First-principles data

At the r2SCAN level, ZrNiAl-type GdPdAl (remark: the magnetic order is undecided) shows a largest atomic moment of 7.12 μB, a magnetisation of 1.42 T, a size of the spin polarisation at Fermi level of 6 % and a lead of parallel spins over the best other order of 1 meV per magnetic atom.
At the r2SCAN level, Fe1 S6 Ta2 (P3̄, trigonal) shows a largest atomic moment of 3.41 μB, a magnetisation of 0.00 T and a lead of parallel spins over the best other order of -14 meV per magnetic atom.
According to r2SCAN, Cl1 Cr1 Se1 (Pmmn, orthorhombic) (remark: the magnetic order is undecided) has a largest atomic moment of 2.84 μB, a magnetisation of 0.52 T and a lead of parallel spins over the best other order of 0.0 meV per magnetic atom.
In experiments on FeTaO4 (P42/mnm), the ordered moment is 2.96 μB (for Fe, 77 K). At the r2SCAN+U level, FeTaO₄ (iron orthotantalate) (Cmmm, orthorhombic) shows a largest atomic moment of 4.03 μB, a magnetisation of 0.00 T and a lead of parallel spins over the best other order of -18.9 meV per magnetic atom.
When Ba1 Mn2 O5 Y1 (P4/nmm) is measured, the ordered moment is 2.91 μB (for Mn, powder neutron diffraction) and the saturation moment per atom is 0.1056 μB (powder, magnetization). At the PBE level, Ba1 Mn2 O5 Y1 (P4/mmm, tetragonal) shows a largest atomic moment of 3.37 μB, a magnetisation of 0.00 T, a size of the spin polarisation at Fermi level of 0.0 % and a lead of parallel spins over the best other order of -168 meV per magnetic atom.
According to r2SCAN, Cr1 Mg3 S4 (Pm3̄m, cubic) has a largest atomic moment of 3.59 μB, a magnetisation of 0.34 T, a size of the spin polarisation at Fermi level of 100 % and a lead of parallel spins over the best other order of 97 meV per magnetic atom.
According to r2SCAN+U, O5 Ti2 V1 (C2/c, monoclinic) has a largest atomic moment of 2.01 μB, a magnetisation of 0.00 T and a lead of parallel spins over the best other order of -3 meV per magnetic atom.
Experimentally, GdSi (Pnma) has a saturation moment per atom of 3.65 μB (single crystal, in a saturating field, 4.2 K, pulsed-field magnetization up to 40 T). According to PBE, GdSi (Pnma) has a largest atomic moment of 7.04 μB, a magnetisation of 0.00 T, a size of the spin polarisation at Fermi level of 0.0 % and a lead of parallel spins over the best other order of -5 meV per magnetic atom.
According to r2SCAN+U, Ag2 F6 Fe1 Na1 (Fm3̄m, cubic) has a largest atomic moment of 4.08 μB, a magnetisation of 0.00 T and a lead of parallel spins over the best other order of -1 meV per magnetic atom.
According to r2SCAN, Ir1 Na2 O6 Ti1 (P2₁/c, monoclinic) has a largest atomic moment of 0.89 μB, a magnetisation of 0.00 T, a size of the spin polarisation at Fermi level of 0.0 % and a lead of parallel spins over the best other order of -130.6 meV per magnetic atom.
According to PBE, ZrMn6P4 (P-6m2) has a largest atomic moment of 1.74 μB, a magnetisation of 0.63 T, a size of the spin polarisation at Fermi level of 34 % and a lead of parallel spins over the best other order of 7 meV per magnetic atom.
At the r2SCAN+U level, FeOCl (ferric oxychloride) (I4₁md, tetragonal) shows a largest atomic moment of 3.80 μB, a magnetisation of 0.00 T and a lead of parallel spins over the best other order of -104.7 meV per magnetic atom.